PtBr3 (R-3): calculated and measured properties

Cohesive energy
- calculated, r²SCAN+rVV10: 2.96 eV/atom
- measured: 2.67 eV per atom (heats of formation)

Volume
- calculated, r²SCAN+rVV10: 26.87 Å³/atom
- measured: 27.06 Å³/atom (diffraction)

Density
- calculated, r²SCAN+rVV10: 6.72 g/cm³
- measured: 6.504 g/cm³

Formation energy
- calculated, r²SCAN+rVV10: -0.322 eV/atom
- measured: -120.9 kJ/mol, or -0.3133 eV/atom (formation enthalpy, 298 K)
- measured: -28.9 kcal/mol, or -0.313 eV/atom (formation enthalpy, 298 K)